{"formula": "terbium orthoferrite (TbFeO3)", "sg": "Pnma", "xc": "RPBE", "ion-clamped dielectric constant": 9.85, "experiment": "electronic permittivity = 4.79 (orthorhombic perovskite, single crystal, along b, 300 K, infrared reflectivity fit)"}
{"formula": "BaMn2Sb2", "sg": "I4/mmm", "xc": "vdW-DF3-opt2", "atomic volume [A^3/atom]": 26.1}
{"formula": "half-Heusler DyNiSb", "xc": "BLYP", "formation energy [eV per atom]": -0.87}
{"formula": "L12 TiRh3", "xc": "revTPSS", "longitudinal acoustic velocity (vL) [km/s]": 6.53, "transverse sound speed cT [km/s]": 3.70, "Debye temperature [K]": 507, "experiment": "Debye temperature = 526 K (calorimetric)"}
{"formula": "scheelite lithium gadolinium fluoride", "xc": "r²SCAN0", "atomic volume [A^3/atom]": 12.2}
{"formula": "silver iodide (AgI)", "sg": "F-43m", "xc": "HSEsol", "lattice parameter along the a axis [Å]": 6.495, "experiment": "a = 6.47 Å (cF8)"}
{"formula": "hafnium germanate (HfGeO4)", "sg": "I41/a", "xc": "r²SCAN+D4", "formation energy [eV per atom]": -2.88}
{"formula": "A15 Zr3Au", "xc": "r²SCAN0", "atomic volume [A^3/atom]": 20.8, "experiment": "volume = 20.64 Å³/atom (diffraction)"}